Simulation summary

As measured, Pd2Si (P-62m) at ambient pressure has a volume of 13.94 Å³/atom (diffraction). We ran DFT-r2SCAN on Pd2Si [Pnnm] (under 10 GPa) and found that its mean atomic volume is 14.1 Å3/atom.